Calculated properties

We ran PBEsol on In2AuAlSb2P2 (#1) and found that its volume is 25.7 Å³/atom.

When CaYCuGa (F-43m) is calculated with PET-OMat-S (machine-learned potential), the lowest optical phonon at the zone centre (negative if imaginary) is 82.16 cm⁻¹.

When InB4As2P3 (#160) is calculated with HSE06, the calculated band gap is 0.00 eV.

We ran PBEsol on palladium platinum arsenide (PdPt3As8) (#148) and found that its formation energy is -0.50 eV/atom.

We ran HISS on ordered Fe3Sn0.5Ge0.5 (#123) (on the lattice of Fe6GaGe) and found that its magnetic moment is 2.21 μB/atom.

When magnesium zinc oxide (MgZn2O3) (#119) (at 8 GPa) is calculated with HSE06, the calculated smallest direct gap is 3.204 eV. Experimentally, MgZn2O3 (alloy, P63mc) has a band gap of 3.99 eV (film, optical transmission).

We ran PBEsol on Na2InSbI5Br (#1) and found that its calculated band gap is 1.01 eV.

When platinum silicide (Pt3Si) (#221) is calculated with vdW-DF-cx, the density of states within about 0.2 eV of the Fermi level is 0.362 states/eV per atom and the mean Fermi velocity is 3.282 10⁵ m/s.

We ran HSE06 on ordered InP0.75Sb0.25 (#38) and found that its calculated band gap is 0.32 eV.

When LaYBi2 (R-3m) is calculated with r²SCAN+SOC, the density of states within about 0.2 eV of the Fermi level is 0.152 states/eV per atom and the mean Fermi velocity is 6.098 10⁵ m/s.

We ran r²SCAN+D3(BJ) on SiTe2F5 (#12) and found that its density is 4.614 g/cm³, its mean distance to the nearest neighbour is 1.929 Å, its lattice constant b is 3.721 Å, its lattice constant c is 6.074 Å, its β of the conventional cell is 91.30 ° and its mean distance from the Te site to its 4 nearest neighbours is 2.855 Å.

We ran r2SCAN on Ga6SbAs5 (#8) and found that its formation energy is -0.27 eV/atom.